the sodium beryllium phosphide NaBeP (space group P-6m2, no. 187) was studied in HSE12s, where its calculated band gap equals 1.24 eV.
The (001) surface of intermetallic NbRhPt3 (space group Cmcm, no. 63) (7.7 Å thick layer) was studied in DFT-r2SCAN, where its calculated band gap equals 0.00 eV.
Within HSE12s, the (100) surface of cadmium mercury telluride Cd4HgTe5 (space group I-4m2, no. 119) (9.2 Å thick layer) is found to have a calculated band gap of 1.93 eV. Experiment gives bulk Cd4HgTe5 (alloy, F-43m) a band gap of 1.05 eV (300 K, optical transmission).
Si3GeC6 (space group Cm) was studied in DFT-HSE06, where its calculated band gap equals 1.25 eV.